First-principles data

Formula, Space group, Case, Functional, Remark, Result, measured
VBrCl, Cm, at 1 GPa, PBE+D3(BJ), "doubtful: differences from other cells or methods may come from unequal k-meshes, smearings or other settings", maximum local spin moment 2.301 μ_B, -
CoPd2Si6, P-3m1, -, DFT-PBE, -, DOS within ~0.2 eV of E_F 0.232 states/eV per atom, -
cubic CsPbF3, -, -, PET-OMat-S+D3(BJ) (machine-learned potential), without LO-TO splitting, highest optical phonon frequency at Γ 171 cm^-1, -
In3GaSbAs3, Pm, -2.25% biaxial strain in the (001) plane, PBE+D3, -, total energy per atom referenced to zero strain 9.144 meV atom⁻¹; mean in-plane normal stress in the tension-positive convention -2.248 GPa, -
In3AlSb3As, Pm, +3.6% uniaxial strain along [010], DFT-HSE06, doubtful: the gap is so narrow that the bands may be crossed or inverted, calculated E_g^dir 0.137 eV, -
Cd4BeTe5, "R3m, No. 160", -, DFT-PBEsol, -, effective mass of electrons 0.08 mₑ, -
LaYAl2O6, "I-42m, No. 121", -, GW (G0W0 from PBE), -, calculated E_g^dir 5.269 eV, -
B4Si, "R-3m, No. 166", -, r2SCAN+SOC, -, DOS within ~0.4 eV of E_F 0.060 states/eV per atom, -
C, "R-3, No. 148", -, DFT-PBEsol, -, ρ 3.610 g/cm3; average distance from each atom to its closest neighbor 1.494 Å; a 6.313 Å; c 3.842 Å; ⟨d⟩ from the C site to its 4 NNs 1.578 Å, C (phase not stated): density = 3.52 g/cm³ (denser of two forms listed)
CoAgAl5, Cm, -, DFT-PBEsol, -, DOS within ~0.2 eV of E_F 0.445 states/eV per atom, -
Ba2TiVS6, "P-3m1, No. 164", -2% biaxial strain in the (0001) plane, DFT-r2SCAN, -, maximum local spin moment 0.650 μ_B, -
Ba2ZrTiO6, Pmm2, "+1.5% uniaxial strain along [001], other dimensions held", LAK, doubtful, reciprocal of the direction-averaged inverse hole effective mass 1.400 mₑ, -
In3SbS4, "I-42m, No. 121", -, DFT-PBEsol, -, ρ 4.223 g/cm3; average distance from each atom to its closest neighbor 2.626 Å; a 5.491 Å; c 15.50 Å; ⟨d⟩ from the In site to its 4 NNs 2.796 Å, -
MnHgSe2, R3m, -, DFT-PBEsol, not the ground state, net magnetic moment μ 1.25 μ_B/atom, -
Al3PAs2, "P3m1, No. 156", +1.5% biaxial strain in the (11-20) plane, PET-MAD-S 1.6 (machine-learned potential), -, total energy per atom referenced to zero strain 4.791 meV atom⁻¹; mean in-plane normal stress in the tension-positive convention 2.252 GPa, -
zincblende AlAs, "F-43m, No. 216", -, optB86b-vdW, -, calculated energy gap 1.48 eV, band gap = 2.16 eV (298 K)
BaSnCl4, "R-3m, No. 166", -, DFT (LDA), -, calculated energy gap 3.48 eV, -
CoAg, Pm-3m, -, WC, doubtful: it includes the strain energy of another functional's geometry, relative energy E_rel (reference: Cmmm structure) 52.22 meV atom⁻¹, -
stannite Cu2CdSnSe4, I-42m, -0.5% biaxial strain in the (001) plane, DFT-r2SCAN, -, total energy per atom referenced to zero strain 0.254 meV atom⁻¹; mean in-plane normal stress in the tension-positive convention -0.310 GPa, -
CuAu-ordered Ga2SbAs, P-4m2, +0.75% biaxial strain in the (100) plane, PET-OMAD-S+D3(BJ) (machine-learned potential), -, total energy per atom referenced to zero strain 1.073 meV atom⁻¹; mean in-plane normal stress in the tension-positive convention 0.925 GPa, -
AuIn, "P4/mmm, No. 123", -, revPBE+D3(BJ), -, atomic volume 19.9 Å3/atom, -
InAl2Sb3, "P3m1, No. 156", at 4.5 GPa, PBEsol+SOC, -, calculated E_g^dir 0.720 eV, -
LaScO3, "P3m1, No. 156", -, HSEsol, -, calculated energy gap 5.03 eV, LaScO3 (Pnma): band gap = 6.0 eV (onset of optical conductivity)
ordered CoGe0.25Si0.75, "R3, No. 146", +1.5% uniaxial strain along [0001], DFT-PBEsol, -, average transverse strain -0.419 %, -
GeTiO4, "P-3m1, No. 164", +1.5% uniaxial strain along [11-20], rigid-ion Morse (force field), -, atomic volume 22.1 Å3/atom, -
ScAlIn2O6, "R3, No. 146", -1.2% biaxial strain in the (10-10) plane, B3LYP, -, calculated E_g^dir 4.612 eV, -
Cu6Cr2O8BrCl, "P4mm, No. 99", -, DFT (LDA), -, ρ 5.746 g/cm3; average distance from each atom to its closest neighbor 1.895 Å; a 6.614 Å; c 4.813 Å; ⟨d⟩ from the Cu site to its 6 NNs 2.230 Å, -
Zr4CP4, "I4/mmm, No. 139", -, PET-OMAD-S (machine-learned potential), without LO-TO splitting, highest optical phonon frequency at Γ 402 cm^-1, -
Y12Ni6In, "Im-3, No. 204", -, DFT-PBE, -, atomic volume 24.2 Å3/atom, -
SrPBr, "I4mm, No. 107", on the lattice of SrPCl, DFT-PBEsol, -, DOS within ~0.2 eV of E_F 0.183 states/eV per atom; Fermi-surface average of v_F 2.485 10⁵ m/s, -
Hf2TiGeO8, "Cm, No. 8", -0.5% biaxial strain in the (001) plane, DFT-r2SCAN, -, atomic volume 12.9 Å3/atom, -
ordered W0.5Mo0.5N, "Pmm2, No. 25", "+1.5% uniaxial strain along [010], other dimensions held", SevenNet-l3i5 (machine-learned potential), -, "total energy per atom referenced to zero strain 4.307 meV atom⁻¹; uniaxial stress (+ tensile, − compressive) 8.829 GPa", -